Calculated properties

- Al3InAs4 (P-43m): DFT-r2SCAN average volume per atom 24.1 Å³ per atom
- Al4As4InSb (Imm2), Si replacing Al (SiAl) (site 2 of 4), sublattice concentration 1/12: PET-OMAD-S (machine-learned potential) energy of substitution 0.87 eV
- BIn5N6 (Cm): PBE+D3(BJ) theoretical energy of the lowest unoccupied state relative to the highest occupied state 0.000 eV
- IrSi2 (Fm-3m): DFT-r2SCAN electronic DOS in a window of about ±0.4 eV centered on the Fermi energy 0.354 states/eV per atom
- MgO, (110) film, about 7 Å thick, with Ni for the outermost Mg: DFT (LDA) work function Φ 5.77 eV
- rock-salt lead sulfide, neutral interstitial Li (Li_{i}), 32-atom cell, Pb-rich growth conditions: DFT-PBE (remark: doubtful: it includes the strain energy of another functional's geometry) energy of formation -0.23 eV
- GaNbSi2 (P21), (001) surface plane, film thickness 5.0 Å: DFT-PBEsol surface formation energy 1.07 J m-2
- cesium oxide (Cs2O) (R-3m), (11-20) surface plane, film thickness 6.4 Å: AM05 surface formation energy 0.24 J m-2
- Al4GaSb5 (Imm2), (100) surface plane, film thickness 4.4 Å: SCAN CBM depth below vacuum 3.72 eV
- LuTaO4 (Pc), (010) surface, 10.1 Å film: DFT (LDA) theoretical smallest direct gap 3.717 eV
- Hf3SnSe8 (P-3m1), sheet, 2 layers: DFT (LDA) electronic DOS in a window of about ±0.2 eV centered on the Fermi energy 0.160 states/eV per atom
- 1T-tin disulfide, I replacing S (IS), doped at 1 in 18, biaxially strained by +1.6% in the (0001) plane: r²SCAN+rVV10 theoretical maximum gap around the Fermi energy 1.700 eV, theoretical energy of the lowest unoccupied state relative to the highest occupied state 0.000 eV; vs experiment: undoped SnS2 (CdI2 type, berndtite, P-3m1): band gap 2.2 eV
- Bi2Ge2Se5 (P-3m1), two-dimensional crystal, 2 layers thick: r²SCAN+rVV10 CBM depth below vacuum 4.80 eV
- FeNi (P-6m2): PET-OMat-S (machine-learned potential) average volume per atom 10.4 Å³ per atom; vs experiment: FeNi (P4/mmm): volume 11.49 Å³/atom (diffraction)
- In2Ga3As5 (R3m), (11-20) surface, 8.2 Å film: PET-OMAD-S (machine-learned potential) surface formation energy 0.54 J m-2
- matlockite-type BaFI (P4/nmm), (100) surface, 13.8 Å film: DFT-PBE ionization energy 4.97 eV
- YNiSi3 (Cmmm), (100) surface, 3.9 Å film: DFT-r2SCAN (remark: doubtful: it includes the strain energy of another functional's geometry) surface formation energy 1.59 J m-2
- orthorhombic palladium disulfide (Pbca): DFT (LDA) electronic DOS in a window of about ±0.4 eV centered on the Fermi energy 0.190 states/eV per atom
- Fe2Ni (I4/mmm), neutral Fe vacancy (VFe), 27-atom cell, Ni-rich growth conditions: PET-OMat-S (machine-learned potential) energy of formation 1.74 eV
- Si5CGe4 (R3m), (11-20) surface, 7.5 Å film: DFT-PBEsol surface formation energy 0.87 J m-2
- Al2As2GaP (P3m1), (11-20) surface plane, film thickness 5.9 Å: HSE06@PBE ionization energy 5.76 eV
- Ir2Cu (I4/mcm), (101) surface, 7.1 Å film: DFT-PBE (remark: doubtful: it includes the strain energy of another functional's geometry) surface formation energy 0.99 J m-2
- Ge2Se3S, sheet: DFT (LDA) (remark: doubtful) work function Φ 5.99 eV
- NbTaTc2 (Fm-3m), (110) surface plane, film thickness 6.8 Å: DFT-PBEsol work function Φ 4.99 eV
- Hf3S16Sn4Zr (P2/m): PET-MAD-S 1.6+D3(BJ) (machine-learned potential) E_f -1.21 eV per atom
- AlCsH6KNa (F-43m): DFT-PBEsol effective mass of electrons 0.38 m_e
- Al2InGa3Sb6 (Cm), (010) surface, 19.7 Å film: DFT-r2SCAN theoretical bandgap energy 0.77 eV
- NbO4W (Cm): DFT (LDA) electronic DOS in a window of about ±0.2 eV centered on the Fermi energy 0.330 states/eV per atom
- ReRu3 (P63/mmc), neutral Re vacancy (VRe), 24-atom cell, Re-rich growth conditions: PET-OMAD-S (machine-learned potential) energy of formation 3.61 eV
- Cu2NiSn (Cmcm), (001) surface plane, film thickness 6.5 Å: AM05 surface formation energy 1.53 J m-2
- CaCu2O3 (Pmmn): DFT-PBE electronic DOS in a window of about ±0.4 eV centered on the Fermi energy 0.299 states/eV per atom
- NbO8Ti2V (P1): DFT (LDA) (remark: doubtful: the moment doesn't fit the electron count, so bands are partly filled on this k-mesh) largest local spin magnetic moment μ_spin 1.018 μ_B